First-principles data

lanthanum trihydride (Fm-3m), (110) surface plane, thickness t = 9.7 Å by DFT-PBE (remark: doubtful: it includes the strain energy of another functional's geometry) => surface energy 0.7 J/m²
MgCo6Si5Ge (P-6m2) by DFT-PBEsol => density of states within about 0.4 eV of the Fermi level 0.485 states/eV per atom
rock-salt magnesium oxide, neutral V_Mg defect, 32-atom supercell by DFT-PBEsol (remark: doubtful: the moment doesn't fit the electron count, so bands are partly filled on this k-mesh) => calculated widest gap near the Fermi level 4.747 eV, calculated gap between filled and empty levels 0.000 eV [measured: undoped MgO (Fm-3m): band gap = 7.8 eV]
cristobalite-type boron phosphate (I-4), Si_P defect, sublattice concentration 1/5 by DFT-PBEsol => net spin moment of the cell 1 μB, largest spin moment on one atom 0.119 μB